compound  space group  system  theory  remark  top zone-centre optical mode [cm-1]  experiment
GeSi9  R3m  -  GFN1-xTB (tight binding)  without LO-TO splitting  443  -
CoPdGe2Si2  R-3m, no. 166  -  PET-OMat-S (machine-learned potential)  without LO-TO splitting  317  -
Rb2CuAgZn2Se4  C2/m, no. 12  uniaxial strain ε = -0.8% along [100]  r2SCAN meta-GGA  without LO-TO splitting  311  -
Ca2Rh2Zn  Immm, no. 71  -  HISS  doubtful: it relaxed to a cell whose proportions differ from the given one's by over 8%; without LO-TO splitting  241  -
SrCa5P3At3  Cm, no. 8  -  r2SCAN meta-GGA  without LO-TO splitting  267  -
LaNiSn  P63/mmc, no. 194  -  HSE06 hybrid DFT  without LO-TO splitting  178  -
CaAgSb  F-43m, no. 216  -  DFT (PBEsol)  without LO-TO splitting  185  -
LaYCo  Immm  -  HSE06 hybrid DFT  without LO-TO splitting  181  -
ZnCd5S4Te2  P1  -  Stillinger-Weber (force field)  without LO-TO splitting  412  -
Mg2LaZn2  I4/mmm  -  DFT (PBEsol)  without LO-TO splitting  268  -
TiSi3C4  R3m  -  r2SCAN meta-GGA  without LO-TO splitting  874  -
Ta3Ge5As  C2  -  r2SCAN meta-GGA  without LO-TO splitting  254  -
ordered CsK0.5Rb0.5Se  P-4m2, no. 115  -  HSE03+SOC  without LO-TO splitting  106  -
ordered ZnS0.6Te0.4  C2, no. 5  uniaxial strain ε = +1.5% along [010]  r2SCAN meta-GGA  without LO-TO splitting  308  -
SrYScTe4  P2/m, no. 10  +1.6% (001) biaxial strain  PET-OMAD-S (machine-learned potential)  without LO-TO splitting  212  -
TiRuCu2  P4/mmm, no. 123  -  MACE-MPA-0 (machine-learned potential)  without LO-TO splitting  259  -
Nb3B4  Immm, no. 71  -2.4% (100) biaxial strain  r2SCAN meta-GGA  without LO-TO splitting  830  -
ordered CsBa0.25Sr0.75Bi  I-42m, no. 121  -0.8% (001) biaxial strain  HSE06 hybrid DFT  without LO-TO splitting  134  -
V2O5  P-1  -2% uniaxial strain along [100]  HSE06+D3(BJ)  without LO-TO splitting  1092  unstrained V2O5 (layered V2O5 (PDF 41-1426), Pmmn): highest zone-centre phonon 996 cm⁻¹ (powder, operando Raman spectroscopy)
Ga4N3Sb  Pm, no. 6  -  PET-OMat-S (machine-learned potential)  without LO-TO splitting  677  -
LiC2HO2  P-1, no. 2  +3% uniaxial deformation along [100], cell otherwise fixed  DFT (PBEsol)  without LO-TO splitting  3084  -
GeF3  Fm-3m, no. 225  -  r2SCAN meta-GGA  without LO-TO splitting  629  -
D0a NbNi3  -  -0.8% (010) biaxial strain  r2SCAN meta-GGA  without LO-TO splitting  275  -
TlGeP  P3m1, no. 156  in the unit cell of AlGeP  r2SCAN meta-GGA  without LO-TO splitting  451  -
ordered CaSn0.5Ge0.5P2  I-4, no. 82  -  HSE06 hybrid DFT  without LO-TO splitting  390  -
Nb5W  C2/m  -  PET-MAD-S 1.6 (machine-learned potential)  without LO-TO splitting  199  -
tetragonal SrCuO2  -  -1.6% (001) biaxial strain  optPBE-vdW  without LO-TO splitting  539  unstrained SrCuO2 (Cmcm): highest zone-centre phonon 580 cm⁻¹ (single crystal, polarized far-infrared reflectivity fit)
LaYRu2Co2B4  C222  -0.75% uniaxial strain along [100]  r2SCAN meta-GGA  without LO-TO splitting  732  -
ZrTaAl  Imma  -  DFT (PBEsol)  without LO-TO splitting  424  -
Rb2Li2ThO4  C2/m  -  r2SCAN meta-GGA  without LO-TO splitting  575  -
MgYAlSn2  P3m1  on the lattice of MgYAlGe2  HSE06 hybrid DFT  without LO-TO splitting  326  -
NbS2H  R3m, no. 160  -  PET-MAD-S 1.6+D3(BJ) (machine-learned potential)  without LO-TO splitting  1506  -